DFT results

Mg<sub>10</sub>ZnCdO<sub>12</sub> (P-1, no. 2) by PBE → mixing energy relative to Mg<sub>5</sub>ZnO<sub>6</sub> and Mg<sub>5</sub>CdO<sub>6</sub> in the C2/m structure 5.917 meV/atom
Hf3GeSi4O16 (P1) by PBE0 → calculated bandgap energy 7.13 eV
ZnCr<sub>2</sub>Se<sub>4</sub> (Fd-3m, no. 227) by r2SCAN → max. atomic spin moment m<sub>s</sub> 3.131 μB; vs experiment: ordered moment = 3 μB (for Cr, 4.2 K)
BiSb<sub>3</sub>Se<sub>2</sub>S<sub>4</sub> (Pm, no. 6) by PBE (remark: doubtful: it includes the strain energy of another functional's geometry) → mixing energy relative to BiSb<sub>3</sub>Se<sub>6</sub> and BiSb<sub>3</sub>S<sub>6</sub> in the Cm structure -7.610 meV/atom
Cd<sub>2</sub>HgS<sub>2</sub>Se (Cm, no. 8), (010) face, 8.3 Å slab by PBE → E<sub>vac</sub> − E<sub>CBM</sub> 4.32 eV
WSSe (R3m), sheet, 3 layers by SCAN (remark: doubtful) → VBM depth below vacuum 5.89 eV
Hf<sub>2</sub>Pd (I4/mmm, no. 139), (110) face, 4.6 Å slab by PBE → work function Φ 3.96 eV
maldonite (Au<sub>2</sub>Bi), neutral Au<sub>Bi</sub> center, Bi-rich case, periodic cell with 24 atoms by PBEsol (remark: doubtful) → formation energy 1.12 eV
TiNbMoSi6 (P2), neutral Mo-on-Ti antisite, 36-atom cell by PBEsol → DOS within ~0.4 eV of E<sub>F</sub> 0.329 states/eV per atom
InAlPSb (P3m1, no. 156), (11-20) face, 4.3 Å slab by SevenNet-0 (machine-learned potential) → surface formation energy 0.29 J/m²
Ge<sub>2</sub>Si<sub>7</sub>C (Cm, no. 8), neutral Ge<sub>Si</sub> center (site 5 of 7), simulation box of 30 atoms by PBEsol → DOS within ~0.4 eV of E<sub>F</sub> 0.075 states/eV per atom
ordered Sn<sub>0.25</sub>Ge<sub>0.75</sub> (P-3m1, no. 164) by r2SCAN → lattice constant a 4.169 Å, lattice constant c 13.72 Å, theoretical density 5.414 g/cc, nearest-neighbor distance averaged over all atoms 2.502 Å, shortest distance between non-H atoms 2.460 Å
Sb4Te3Se3 (P1), neutral Sb vacancy (site 3 of 4), 30-atom cell, from the pure elements by vdW-DF-C09 (remark: doubtful: it includes the strain energy of another functional's geometry) → formation energy 1.38 eV
orthorhombic FeTe<sub>2</sub> by PBE → DOS within ~0.4 eV of E<sub>F</sub> 0.310 states/eV per atom
CuInSn<sub>2</sub>O<sub>6</sub> (R3, no. 146) by r2SCAN → DOS within ~0.4 eV of E<sub>F</sub> 0.120 states/eV per atom
ordered Sn<sub>0.5</sub>Si<sub>0.5</sub>C (R3m, no. 160), (11-20) face, 8.4 Å slab by PBE → VBM depth below vacuum 4.76 eV
zinc-blende InP (F-43m) by HSEsol → calculated bandgap energy 1.15 eV; vs experiment: band gap = 1.35 eV (300 K)
C54 TiGe<sub>2</sub> (Fddd, no. 70), (100) face, 3.7 Å slab by r2SCAN → work function Φ 4.14 eV
Te<sub>8</sub>S (C2, no. 5) by PBEsol → V/N 30.7 A^3/atom
ZrGe<sub>2</sub>Si<sub>3</sub>O<sub>12</sub> (P1, no. 1) by r²SCAN+D3(BJ)-ATM → relative permittivity ε<sub>r</sub> (electronic contribution, averaged over directions) 2.707, n<sub>avg</sub> (long-wavelength limit, mean over directions) 1.645
SnPb<sub>2</sub>Si<sub>3</sub>Ge<sub>6</sub> (Cm, no. 8) by LDA → DOS within ~0.4 eV of E<sub>F</sub> 0.068 states/eV per atom, mixing energy relative to SnSiGe<sub>2</sub> and PbSiGe<sub>2</sub> in the Cm structure 2.904 meV/atom
In<sub>3</sub>Cu<sub>5</sub>O<sub>4</sub> (P2, no. 3), (100) face, 9.0 Å slab by PBE → DOS within ~0.2 eV of E<sub>F</sub> 0.073 states/eV per atom
CrSiTe<sub>3</sub> (R-3, no. 148) by r2SCAN → directionally averaged hole effective mass (harmonic mean) 0.782 m₀, max. atomic spin moment m<sub>s</sub> 3.303 μB; vs experiment: ordered moment = 2.8 μB (rhombohedral van der Waals layered, single crystal, for Cr, 2 K, isothermal magnetization)
ZrNb<sub>3</sub>C<sub>2</sub>N<sub>2</sub> (P3m1, no. 156), neutral H<sub>i</sub> center, relative to the pure elements, supercell of 32 atoms by PET-MAD-S 1.6 (machine-learned potential) → formation energy 0.87 eV